| compound | symmetry | system | experiment | functional | volume [A^3/atom] |
|---|---|---|---|---|---|
| CGeSi₂ | Pm, No. 6 | - | - | PBEsol | 15.3 |
| CaAl₂S₄ (calcium thioaluminate) | Fd-3m, No. 227 | - | - | PET-OMat-S (machine-learned potential) | 21.3 |
| columbite-type tin(IV) oxide | - | - | SnO2 (P42/mnm): volume = 11.92 Å³/atom (diffraction) | SevenNet-l3i5 (machine-learned potential) | 12.4 |
| CoFeNiPt | Pm, No. 6 | -1.5% uniaxial strain along [100] | - | EAM (force field) | 11.8 |
| ordered NiGe₀.₂₅Si₀.₇₅ | Pm, No. 6 | at 8 GPa | - | PBE | 12.0 |
| Al₂GaIn₂N₅ | C2, No. 5 | - | - | PBE | 12.9 |
| ordered Cd₀.₅Zn₀.₅Se | P3m1, No. 156 | - | - | PET-OMat-S+D3(BJ) (machine-learned potential) | 25.6 |
| Ir₄ZnZr | F-43m, No. 216 | at 4.5 GPa | - | MACE-MPA-0 (machine-learned potential) | 16.1 |